crystal & symmetry & theory & atomic volume [Å³/atom] & lab value \\
\hline
Ni6GeBi3S4 & Cm & r²SCAN+rVV10 & 17.3 & - \\
Co₄LuP₃ & P4/mmm & GGA-PBE & 12.6 & - \\
CsErCdTe3 & Cmcm & GGA-PBE & 38.8 & volume = 36.59 Å³/atom (293 K, diffraction) \\
Li$_3$Ni$_2$O$_5$ & C2/m & r²SCAN & 8.1 & - \\
V$_5$C$_2$H$_4$ & I4/mmm & GGA-PBE & 8.0 & - \\
LaTiAsO & P4/nmm & r²SCAN & 19.6 & - \\
BrClZr & P2$_1$/m & HSEsol & 25.3 & - \\
AuSmAs₂ & Pnma & r²SCAN & 21.4 & - \\
Na$_2$NiS$_2$ & Ibam & r²SCAN+rVV10 & 19.5 & - \\
Al$_2$FeRh & I4/mmm & r²SCAN & 13.0 & - \\
O$_5$V$_2$ & I2$_1$3 & r²SCAN & 19.7 & O5V2 (Pmmn): volume = 12.65 Å³/atom (diffraction) \\
AuKS & Cmcm & HSEsol & 27.1 & volume = 26.89 Å³/atom (diffraction) \\
LiO$_3$Os & P6$_3$22 & r²SCAN & 9.2 & - \\
Be$_2$Os & P$\bar{6}$2m & r²SCAN & 10.8 & - \\
CsF$_2$Li & C2/c & GGA-PBE & 18.7 & volume = 17.88 Å³/atom (diffraction) \\
EuO$_6$Ta$_2$ & P4/mmm & r²SCAN & 13.7 & EuO6Ta2 (Pmmm): volume = 13.02 Å³/atom (diffraction) \\
CuFe$_2$Na$_2$O$_6$ & C2 & r²SCAN+U & 11.2 & - \\
LaPtSb & F$\bar{4}$3m & r²SCAN+rVV10 & 26.3 & - \\
Mn$_2$Ni$_4$ScSi$_2$ & I4/mmm & r²SCAN & 12.9 & - \\
MgInBr3 & Pm-3m & r²SCAN+rVV10 & 28.8 & MgInBr3 (Pnma): volume = 28.69 Å³/atom (diffraction) \\
Li$_3$O$_{12}$U$_4$ & P312 & r²SCAN & 13.0 & - \\
Na11O4N & I4/m & r²SCAN & 13.9 & - \\
NiO$_3$Pd & R$\bar{3}$ & r²SCAN+U & 10.3 & - \\
HNiO$_4$Os & Pc & r²SCAN+U & 9.3 & - \\